MnAsS in Pnma was studied in MACE-MPA-0 (machine-learned potential) (remark: not the ground state), where its ΔEf equals -0.26 eV per atom.
Within PBE+D3(BJ), SbNbS4 in Cm is found to have a computed electronic band gap of 0.00 eV.
bismuth (Bi) in P4/nmm was studied in MACE-MPA-0 (machine-learned potential) (remark: doubtful), where its energy relative to the C2/m phase equals 0.44 meV atom⁻¹.
Within rVV10, nickel arsenide (NiAs) in P63/mmc (constrained to the MnAs lattice) is found to have a total magnetic moment per atom of 0.00 μB per atom.
Within DFT-PBE, Ba3Cd2Sb4 in C2/m (uniaxial strain ∥ [010]: -1%) is found to have a longest center-to-vertex distance in the Ba coordination polyhedron of 3.853 Å and an average Poisson strain of 0.347 %.
GePb2C2 in R3m was studied in rVV10, where its average DOS within approximately ±0.2 eV of the Fermi level equals 0.378 states/eV per atom.
Measurements on SnO (P4/nmm) find a volume of 18.13 Å³/atom (296 K, diffraction). tin monoxide (SnO) in Cmce (input geometry: Cmc2_1, No. 36) was studied in PBE+D3(BJ), where its atomic volume equals 17.6 Å3/atom.
Within DFT-PBEsol, RbBr2Cl in P4/mmm (constrained to the CsBr2Cl lattice) is found to have a mean nearest-neighbour distance of 2.746 Å and an average nearest-neighbor distance at the 4-coordinate Rb site of 3.391 Å.
Measurements on AlN (F-43m) find a band gap of 5.34 eV (zinc blende, indirect). 3C-aluminum nitride was studied in GW (G₀W₀@PBE), where its computed electronic band gap equals 4.64 eV.
Within PET-MAD-S 1.6+D3(BJ) (machine-learned potential), PZT 50/50 (Pb2ZrTiO6) in I4mm (uniaxial strain ∥ [001]: +0.8%) is found to have an atomic volume of 13.4 Å3/atom.
In the lab, SrZrO3 (cubic perovskite, Pm-3m) at ambient pressure shows a = 4.154 Å and a density of 5.48 g/cm³ (pycnometry). strontium zirconate (SrZrO3) in Pm-3m (P = 20 GPa) was studied in DFT-r2SCAN, where its unit-cell parameter a equals 4.018 Å, its density equals 5.808 g cm⁻³, its mean nearest-neighbour distance equals 2.175 Å and its average nearest-neighbor distance at the 6-coordinate Zr site equals 2.009 Å.
Within DFT-r2SCAN, calcium hexafluoroplatinate (CaPtF6) in R-3 is found to have a computed minimum vertical band gap of 3.000 eV.
In3GaP4 in R3m was studied in GFN1-xTB (tight binding), where its atomic volume equals 25.3 Å3/atom.
Within DFT-PBEsol, orthorhombic lanthanum tantalate is found to have a computed minimum vertical band gap of 3.398 eV.
SbGaSe2Te in R3m was studied in PET-OMAD-S+D3(BJ) (machine-learned potential), where its atomic volume equals 23.9 Å3/atom.
lead zirconate (PbZrO3) in I4/mcm was studied in DFT-PBE, where its hole conductivity effective mass (directional harmonic mean) equals 0.807 m_e.
Within rSCAN, rocksalt lanthanum arsenide in Fm-3m (remark: doubtful: the gap is so narrow that the bands may be crossed or inverted) is found to have a computed minimum vertical band gap of 0.372 eV.
In the lab, GeS (Pnma) shows a volume of 20.54 Å³/atom (diffraction). Within rev-vdW-DF2, GeS in F-43m is found to have an atomic volume of 27.8 Å3/atom.
fluorite-type cobalt disilicide ((001) in-plane biaxial strain of -1.2%) was studied in GFN1-xTB (tight binding), where its energy difference ΔE with respect to the unstrained lattice equals 1.710 meV atom⁻¹ and its half-trace of the in-plane stress tensor (compression negative) equals -1.702 GPa.
A free-standing 2D crystal of niobium ditelluride (NbTe2) (+2.4% in-plane biaxial strain) was studied in DFT-PBE, where its mean nearest-neighbour distance equals 2.839 Å, its thickness d from the bottommost to the topmost atom equals 3.622 Å, its d_min(Nb–first shell) equals 2.839 Å and its longest center-to-vertex distance in the Nb coordination polyhedron equals 2.839 Å.
Within DFT-r2SCAN, SnCdSe2 in P4/mmm is found to have an average DOS within approximately ±0.2 eV of the Fermi level of 0.170 states/eV per atom.
In3GaO6 in R3 was studied in HSE06@PBE, where its computed electronic band gap equals 2.68 eV.
Si5C3 in Cm ((001) in-plane biaxial strain of -2.4%, no out-of-plane cell relaxation) was studied in GFN1-xTB (tight binding), where its average DOS within approximately ±0.2 eV of the Fermi level equals 0.057 states/eV per atom, its energy difference ΔE with respect to the unstrained lattice equals 18.77 meV atom⁻¹ and its half-trace of the in-plane stress tensor (compression negative) equals -9.371 GPa.
MgZnHf2O6 in R3 was studied in DFT-r2SCAN, where its unit-cell parameter a equals 5.304 Å, its c equals 14.06 Å, its density equals 7.892 g cm⁻³, its mean nearest-neighbour distance equals 2.028 Å, its d_min(Zn–first shell) equals 2.055 Å and its longest center-to-vertex distance in the Zn coordination polyhedron equals 2.292 Å.
Measurements on NbN (phase not stated) find a formation enthalpy of -59 kcal/mol (298 K). niobium nitride (NbN) in P63mc was studied in WC, where its ΔEf equals -0.90 eV per atom.
SnSiO4 in Cmmm was studied in PBEsol+U, where its atomic volume equals 9.9 Å3/atom.
Within DFT (LDA), MnSiSb2 in P3m1 ((0001) in-plane biaxial strain of +3%) is found to have an atomic volume of 26.3 Å3/atom.
α-silicon nitride (uniaxial strain ∥ [11-20]: -1.5%) was studied in GFN1-xTB (tight binding), where its energy difference ΔE with respect to the unstrained lattice equals 1.947 meV atom⁻¹ and its σ (uniaxial, tension positive) equals -3.629 GPa.
Within PET-OMat-S (machine-learned potential), Sr2CrCoO6 in P4/mmm is found to have an elastic modulus C44 of 97.65 GPa, a Poisson's ratio (Hill) of 0.282, a longitudinal sound velocity vl (polycrystalline) of 6.239 km/s, an isotropic aggregate VS of 3.436 km/s and a Debye temperature ΘD from the average sound velocity of 504.1 K.
Within vdW-DF-C09, Li7Pb2 in Cmmm is found to have an average DOS within approximately ±0.4 eV of the Fermi level of 0.193 states/eV per atom.
Within DFT-PBE, Hf3VO8 in P-4m2 is found to have a ΔEf of -3.03 eV per atom.
Within GLLB-SC, HfGe2TiO8 in C2/m (-1% biaxial strain in the (010) plane) is found to have an average electron effective mass of 0.57 m_e.